Calculated properties

Formula & Symmetry & System & Theory & Remark & Result & experiment \\
\hline
GaAl2P3 & Imm2 & (100) surface, 7.7 Å film & GGA-PBEsol & - & ionization potential 5.64 eV & - \\
Na2TaNbO6 & P4/mmm & - & GGA-PBEsol & doubtful & hole eff. mass (directional harmonic avg.) 1.803 m_e & - \\
3R-MoSSe & No. 160 & freestanding sheet, 4 layers thick & HSE03 & doubtful: the step to a band edge, which was taken from another method's bands, may not hold here & theoretical electronic band gap 0.24 eV & MoSSe (P3m1): optical gap 1.78 eV (film, 1 layer, 0 K, photoluminescence of the neutral exciton) \\
HfZrSiGeO8 & No. 119 & - & SevenNet-l3i5+D3(BJ) (machine-learned potential) & - & bulk modulus B 212 GPa & - \\